DFT results

| Compound | Space group | Case | Theory | Remark | Electron effective mass [electron masses] | experiment |
|---|---|---|---|---|---|---|
| AgInSe2 | No. 84 | - | AM05 | - | 0.42 | - |
| TiCl2 | No. 42 | +1% biaxial (010) strain at constant perpendicular cell length | r2SCAN+D3(BJ) | doubtful | 1.26 | - |
| wurtzite ZnTe | P63mc | +1% uniaxial strain along [11-20] | DFT (LDA) | - | 0.08 | unstrained ZnTe (F-43m): electron mass 0.13 m_e |
| Cd3ZnSeTe3 | No. 156 | - | DFT-PBEsol | - | 0.06 | - |
| AlGa3O6 | No. 146 | - | GLLB-SC | - | 0.32 | - |
| 2H-ScCuO2 | No. 194 | +0.75% uniaxial strain parallel to [0001] | DFT-r2SCAN | - | 1.05 | - |
| chalcopyrite AgGaS2 | I-42d | - | SCAN | - | 0.17 | - |
| Cs2AgBiBr6 double perovskite | - | - | r2SCAN+D3(BJ) | - | 0.29 | - |